First-principles data

Q: What does PBE give for Co4Zr4Si7 in I4/mmm?
A: The energy of formation is -0.8 eV/atom.

Task: estimate the MACE-MPA-0 (machine-learned potential) result for GdGa2AlO6 in Cm.
Answer: shear modulus (Hill average) 42.69 GPa, Young's modulus (Hill average) 114.8 GPa, Poisson's ratio (Hill average) 0.344, longitudinal speed of sound in a polycrystal 5.570 km/s, transverse speed of sound in a polycrystal 2.717 km/s and elastic Debye temperature 396.4 K

Task: estimate the PBEsol result for CdCu3Sn2O8 in Imm2.
Answer: density of states within about 0.4 eV of the Fermi level 0.450 states/eV per atom, spin polarisation near the Fermi level 12.11 % and largest spin moment on one atom 0.338 μB

Task: estimate the SevenNet-l3i5 (machine-learned potential) result for Ti3Cr3Al2C4 in P-3m1.
Answer: bulk modulus 185 GPa

Task: estimate the PBEsol result for WMoRu6 in P-6m2 ((0001) in-plane biaxial strain of +2%).
Answer: density of states within about 0.2 eV of the Fermi level 1.048 states/eV per atom, energy relative to the unstrained cell 20.94 meV/atom and mean in-plane stress, positive in tension 11.66 GPa

Q: What does r2SCAN give for AlInGa6Sb6As2 in Imm2 (uniaxially strained by -1.6% along [010])?
A: The volume is 28 Å³/atom.

Task: estimate the PBE+D3 result for PbSrF2I2 in R-3m.
Answer: computed smallest direct gap 3.104 eV

Q: What does RPBE give for SnSiGe2 in P-4m2?
A: The volume is 26 Å³/atom.

Task: estimate the GW (G₀W₀@PBE) result for Mo2S3Se in P3m1 (sheared by +3.6% between the [11-20] and [0001] axes).
Answer: computed band gap 1.1 eV
In the lab, Mo2S3Se (alloy, P63/mmc) shows an optical gap of 1.79 eV (1 layer, photoluminescence).

Q: What does PBEsol give for CoRuSi2 in P4/mmm?
A: The volume is 11 Å³/atom.

Task: estimate the B3LYP result for O3-potassium chromium disulfide ((0001) in-plane biaxial strain of -3.6%).
Answer: computed band gap 2.8 eV

Q: What does PBEsol give for a sheet of HfSnSe4?
A: The mean distance to the nearest neighbour is 2.671 Å, the height between the outermost atoms is 3.177 Å, the lattice constant a is 3.691 Å, the lattice constant b is 6.668 Å and the mean distance from the Hf site to its 6 nearest neighbours is 2.664 Å.

Q: What does PBE give for Sn5Si3 in P3m1 (P = 2 GPa)?
A: The volume is 29 Å³/atom.

Task: estimate the PBEsol result for TaCoNiSi2 in I-4m2 (keeping the HfCoNiSi2 lattice).
Answer: net moment 0.2 μB/atom

Task: estimate the PBEsol result for LiOsGe2O6 in Fm-3m (keeping the LiOsPb2O6 lattice).
Answer: density of states within about 0.2 eV of the Fermi level 0.306 states/eV per atom

Q: What does PBE give for Ca2AgInO4 in P4/mmm (remark: without LO-TO splitting)?
A: The top optical phonon is 783 cm-1.

Task: estimate the LDA result for Pb3ZnSSe3 in R3m (remark: doubtful: it includes the strain energy of another functional's geometry).
Answer: energy of formation -0.3 eV/atom

Q: What does PET-MAD-S 1.6 (machine-learned potential) give for BaCaF2Cl2 in R-3m (remark: without LO-TO splitting)?
A: The top optical phonon is 283 cm-1.

Q: What does LDA give for Pb2SSe in P4/nmm (sheared by +2.25% between the [100] and [001] axes)?
A: The lowest optical phonon at the zone centre (negative if imaginary) is 27.65 cm⁻¹.

Q: What does PW91 give for SiGe in I-4m2?
A: The computed band gap is 0.0 eV.
As measured, Si0.5Ge0.5 (alloy, amorphous) has an optical gap of 1.45 eV (film, hydrogenated a-Si,Ge:H, about 50 at.% Ge, glow discharge, Tauc plot).

Q: What does HSE06@PBE give for t-zirconia ((100) in-plane biaxial strain of -1.5%)?
A: The computed smallest direct gap is 6.085 eV.
Experiment gives ZrO2 (tetragonal, P42/nmc) a smallest direct gap of 5.87 eV (film, nanostructure, 5 nm layers in Al2O3 nanolaminate, Al2O3 absorption subtracted, optical transmission and reflection).

Q: What does r2SCAN give for AlIn2GaO6 in R3?
A: The computed smallest direct gap is 3.062 eV.

Task: estimate the PET-OMat-S (machine-learned potential) result for Ag2AuSn in Pmmn.
Answer: volume 19 Å³/atom

Task: estimate the PBEsol result for GaAl3O6 in Cm.
Answer: computed band gap 3.3 eV
In experiments on GaAl3O6 (alloy, R-3c), the band gap is 7.88 eV (film, XPS energy-loss onset).

Q: What does PBE give for TaCrC2 in P4/mmm?
A: The net moment is 0.5 μB/atom.

Task: estimate the r²SCAN+rVV10 result for Pb3STe2 in Cmcm (remark: doubtful: it includes the strain energy of another functional's geometry).
Answer: energy of formation -0.5 eV/atom

Q: What does PBE give for purple gold (AuAl2) (+1.6% [001] uniaxial strain, lateral dimensions fixed)?
A: The computed band gap is 0.0 eV.
In the lab, unstrained AuAl2 (Fm-3m) shows a band gap of 0 eV (a metal, no gap).

Task: estimate the PET-OMat-S (machine-learned potential) result for Ba2Mn2Sb3Bi in Immm ((001) in-plane biaxial strain of +3%).
Answer: energy relative to the unstrained cell 9.882 meV/atom and mean in-plane stress, positive in tension 1.550 GPa

Q: What does r2SCAN give for L12 PtCu3 (remark: doubtful)?
A: The mean Fermi velocity is 6.410 10⁵ m/s.

Task: estimate the PBEsol result for Zr6PtGa2 in P-62m.
Answer: lowest optical phonon at the zone centre (negative if imaginary) 88.55 cm⁻¹

Q: What does optB88-vdW give for Sc2GaAl3N6 in Cm (remark: doubtful: it includes the strain energy of another functional's geometry)?
A: The energy of formation is -1.6 eV/atom.

Q: What does HSE06 give for a two-dimensional (2D) nanosheet of In6Se5S?
A: The ionization energy is 6.5 eV.